## Eu2ScTaN4 [P2/m]
DFT-r2SCAN results
max. atomic moment: 6.53 Bohr magnetons
magnetization: 0.00 T
absolute spin polarisation at the Fermi level: 0.0 %
energy gain of the FM state over the most stable alternative spin configuration: -22 meV per magnetic atom

## ScTi2Fe2Al3 [P4mm]
DFT-PBE results
calculated band gap: 0.00 eV

## TaWAl [P3m1]
DFT-PBE results
magnetic moment per atom: 0.00 μ_B/atom

## Yb2Zr3O8 [C2/m]
DFT-HSE06 results
calculated band gap: 1.20 eV

## Pd3B [Pnma]
DFT-r2SCAN results
atomic volume: 12.7 Å³ per atom
experimental value: volume 12.49 Å³/atom (diffraction)

## Sc3Cu4Ge4 [Immm]
DFT-r2SCAN results
magnetic moment per atom: 0.00 μ_B/atom

## MgS2O7 [P2_12_12_1]
DFT-r2SCAN results
atomic volume: 13.2 Å³ per atom

## Ra2FeGeO6 [P2_1]
DFT-r2SCAN results
max. atomic moment: 2.73 Bohr magnetons
magnetization: 0.00 T
energy gain of the FM state over the most stable alternative spin configuration: -26 meV per magnetic atom